A neutral Al vacancy (V_Al) (site 3 of 5) in trigonal GaAl5P6 (gallium aluminum phosphide) (space group No. 156) (36-atom cell) was studied in PBE+D3, where its highest spin magnetic moment among all atomic sites equals 0.546 μ_B. Within PBEsol, hexagonal LaCeBr6 (lanthanum cerium bromide) (space group No. 174) is found to have a highest spin magnetic moment among all atomic sites of 0.955 μ_B. The (010) face of monoclinic CrF2 (chromium fluoride) (space group No. 14) (4.6 Å film) was studied in PBE+U, where its highest spin magnetic moment among all atomic sites equals 3.838 μ_B. Within PBE+D3(BJ), rhombohedral MnBi2Se2Te2 (space group No. 166) is found to have a highest spin magnetic moment among all atomic sites of 4.270 μ_B. Within r2SCAN, N substituting for O in α-quartz SiO2 (space group P3221) (1 in 18) (remark: doubtful) is found to have a highest spin magnetic moment among all atomic sites of 0.581 μ_B. MnFeS2O8 (space group C2/m) was studied in PBE, where its highest spin magnetic moment among all atomic sites equals 4.532 μ_B and its ΔH_mix relative to MnSO4 (Cmcm) and FeSO4 (Cmcm) equals -1.627 meV per atom. Within PBE, trigonal LaGdO3 (lanthanum gadolinium oxide) (space group No. 156) (under +1% of biaxial strain in the (0001) plane) is found to have a highest spin magnetic moment among all atomic sites of 6.774 μ_B. The (100) face of tetragonal VTaO4 (vanadium tantalum oxide) (space group No. 119) (3.9 Å film) was studied in PBEsol, where its highest spin magnetic moment among all atomic sites equals 1.684 μ_B, its density of states N(E) averaged over approximately EF ± 0.2 eV equals 0.455 states/eV per atom and its DOS spin polarization near EF equals 96.32 %. a wolframite NiWO4(001) slab (7.4 Å film) was studied in PBE, where its highest spin magnetic moment among all atomic sites equals 1.557 μ_B. Within HSE06, a neutral As-on-In antisite in In4Sb3As (space group P-43m) (32-atom cell) is found to have a highest spin magnetic moment among all atomic sites of 0.000 μ_B. rhombohedral GeCrTe3 (space group No. 148) was studied in PBEsol, where its highest spin magnetic moment among all atomic sites equals 3.066 μ_B. Experimentally, GeCrTe3 (R-3) has an ordered moment of 3 μB (layered van der Waals crystal, ferromagnetic, single crystal, for Cr, 10 K, magnetization). A sheet of MnGeCl6 (space group R3) (1 layer) was studied in rev-vdW-DF2, where its highest spin magnetic moment among all atomic sites equals 4.374 μ_B. tetragonal K4Na2MnCl8 (potassium sodium manganese chloride) (space group No. 139) was studied in PBE+rVV10L+U, where its highest spin magnetic moment among all atomic sites equals 4.622 μ_B. cubic KVH3 (potassium vanadium hydride) (space group No. 221) was studied in PBEsol, where its highest spin magnetic moment among all atomic sites equals 2.461 μ_B. A S-on-Cl substitution (S_Cl) in monoclinic BaPCl (space group No. 9) (under -3% of biaxial strain in the (001) plane (on the ordered crystal's own axes), 12.5% S) was studied in PBE, where its highest spin magnetic moment among all atomic sites equals 0.262 μ_B. Within LDA, a freestanding sheet of MnBiSbTe4 is found to have a highest spin magnetic moment among all atomic sites of 3.977 μ_B.